Simulation summary

With r²SCAN, we obtain for CoNiIn12 in I4/mmm a unit-cell parameter a of 6.341 Å, a unit-cell parameter c of 16.13 Å, a density of 7.657 g/cc, a mean distance to the closest neighbouring atom of 2.830 Å, a shortest In–X distance (X in the first shell) of 2.692 Å and a distance from In to its farthest first-shell neighbor of 3.392 Å.
With r²SCAN, we obtain for rock salt MgS in Fm-3m, no. 225 a unit-cell parameter a of 5.194 Å, a density of 2.671 g/cc and a mean distance to the closest neighbouring atom of 2.597 Å. Measurements on MgS (Fm-3m) find a = 5.2 Å (298 K, X-ray powder diffraction) and a density of 2.66 g/cm³ (NaCl type).
With PBEsol, we obtain for rhombohedral BrEu₂P in R-3m, no. 166 a unit-cell parameter a of 4.195 Å, a unit-cell parameter c of 20.90 Å, a density of 6.489 g/cc, a mean distance to the closest neighbouring atom of 2.924 Å, a shortest Br–X distance (X in the first shell) of 3.117 Å and a distance from Br to its farthest first-shell neighbor of 3.117 Å. As measured, it has a = 4.385, c = 21.9 Å (anti-NaFeO2 type).
Calculations on monoclinic CMn₂P₂Sr₂ in C2/m, no. 12 with r²SCAN yield a unit-cell parameter a of 10.83 Å, a b of 3.859 Å, a unit-cell parameter c of 7.118 Å, a density of 4.802 g/cc, a mean distance to the closest neighbouring atom of 2.197 Å and an interaxial angle β in the conventional cell of 123.4 °.